DFT results

HSE06+D3 gives CClN (I4mm, tetragonal) (under 3 GPa pressure) a relative change in volume ΔV/V_0 of -22.94 %.
SG4 gives gamma-TeO2 (P212121) a conduction-band effective mass of 0.59 m0.
PBEsol predicts that ScPtSi (I41md, tetragonal) (at the lattice parameters of GdPtSi) has a mean density of states in a window of roughly ±0.2 eV centred on E_F of 0.692 states/eV per atom.
PET-OMat-S (machine-learned potential) gives Cu2SiSTe2 (I4mm) (remark: without LO-TO splitting) an ω_max(Γ) of 482 1/cm.
HSE06 predicts that scheelite-type lutetium orthovanadate has a calculated smallest direct gap of 4.300 eV and a harmonic average of the effective mass of holes over crystal directions of 2.236 m0. Experiment gives LuVO4 (I41/amd) a band gap of 3.76 eV (optical absorption).
PBEsol+SOC predicts that bismuth chromite (R3c, rhombohedral) (remark: not the ground state) has a magnetic moment per atom of 0.60 μB/atom. Experiment gives BiCrO3 (C2/c) a saturation moment per atom of 0.01 μB (in a saturating field, approximate weak net moment of antiferromagnet, below 120 K).
PBEsol predicts that Mo5RhPt2 (P3m1, trigonal) has a mass density of 13.39 g/cc, a ⟨d_NN⟩ of 2.709 angstrom, a lattice constant a of 2.755 angstrom, a c-axis lattice parameter of 18.35 angstrom and a mean distance d_avg of the 12 nearest atoms from the Mo site of 2.782 angstrom.
HSE06 gives MgAl2SiO6 (R3) a calculated energy gap of 8.00 eV.
PET-OMat-S (machine-learned potential) predicts that ScTiPt (P-62m, hexagonal) has a B_0 of 119 GPa.
HSE06 predicts that Hf5Se4 (I4/m, tetragonal) has a volume per atom of 21.2 Å³ per atom.
r2SCAN predicts that C4H24F12N12Zr2 (P-1) (remark: doubtful: the cell may not be fully relaxed) has a lattice constant a of 8.162 angstrom, a lattice parameter b of 8.230 angstrom, a c-axis lattice parameter of 9.988 angstrom and a mass density of 1.928 g/cc.
HSE06 predicts that TaRuCu3Pt (Cm, monoclinic) (Cm site ordering, fraction of unlike pairs = 42%) has a mean density of states in a window of roughly ±0.4 eV centred on E_F of 0.501 states/eV per atom.
r2SCAN+rVV10 predicts that W2Sn3Se10 (C2/m, monoclinic) has a mean density of states in a window of roughly ±0.4 eV centred on E_F of 0.417 states/eV per atom.
r2SCAN gives W4AlGeC2 (P-6m2) a formation energy per atom of 0.11 eV atom⁻¹.
rVV10 gives C12H12S4 (P21/c, monoclinic) (under 3 GPa pressure) a conduction-band effective mass of 7.12 m0.
PBEsol gives GaInPAs (Pmm2, orthorhombic) (under 1 GPa pressure) a calculated smallest direct gap of 0.336 eV.
SevenNet-l3i5 (machine-learned potential) predicts that Ca2Ir4CdSi3 (P-4m2, tetragonal) has a volume per atom of 18.0 Å³ per atom.
r2SCAN predicts that NiAgF4 (Cmmm, orthorhombic) has a spin polarisation near the Fermi level of 91.13 % and a largest local spin magnetic moment μ_spin of 1.430 μB.
PBEsol gives V3W5 (Im-3m, cubic) a B_0 of 281 GPa.
HSE06+D3(BJ) predicts that phosphorus (Immm, orthorhombic) (under 4 GPa pressure) has a calculated energy gap of 0.00 eV. When P (orthorhombic layered black phosphorus, Cmce) at ambient pressure is measured, the band gap is 0.3 eV (electrical measurements).
PET-OMat-S (machine-learned potential) predicts that Ti2Sn3 (Fdd2, orthorhombic) (remark: without LO-TO splitting) has an ω_max(Γ) of 252 1/cm.
PET-OMat-S (machine-learned potential) gives Cu6In2SnSb (P-6m2) a volume per atom of 17.7 Å³ per atom.
SevenNet-0+D3(BJ) (machine-learned potential) predicts that C22H15I2O6P (P1, triclinic) has a volume per atom of 11.6 Å³ per atom.
r2SCAN+D3(BJ) predicts that C18H4F4N4O4 (P-1, triclinic) (remark: doubtful) has a harmonic average of the effective mass of holes over crystal directions of 5.619 m0.
HSE06 predicts that NaScAg2Cl6 (R3) (at 6 GPa) has a relative change in volume ΔV/V_0 of -13.51 %.
HSE06 gives VSeSN3Cl2 (P-1, triclinic) a calculated smallest direct gap of 1.749 eV.
r2SCAN predicts that Mg2V3O8 (C2/m, monoclinic) (+3% (001) biaxial strain) has a volume per atom of 10.6 Å³ per atom.
BEEF-vdW predicts that titanium(IV) sulfide (R-3m, rhombohedral) (under 3 GPa pressure) has a mean density of states in a window of roughly ±0.2 eV centred on E_F of 0.141 states/eV per atom.
MACE-MPA-0 (machine-learned potential) predicts that TiCo2NiSi5 (P3m1, trigonal) (uniaxially strained by -0.8% along [11-20]) has a volume per atom of 13.6 Å³ per atom.
HSE06+BSE gives Si2CN4 (Aea2, orthorhombic) an E_b (lowest direct exciton) of 1.435 eV and a BSE refractive index at 589 nm of 1.880.
HSE06 gives AgBGeS4 (I-4, tetragonal) a calculated smallest direct gap of 3.316 eV and a median of the energy distribution of optical transitions of 6.927 eV.
PBEsol predicts that Ru4NiAl5 (C2/m, monoclinic) (uniaxially strained by -3% along [010]) has a mean density of states in a window of roughly ±0.2 eV centred on E_F of 0.538 states/eV per atom, a strain energy of 11.41 meV/atom and a σ (uniaxial, tension positive) of -9.407 GPa.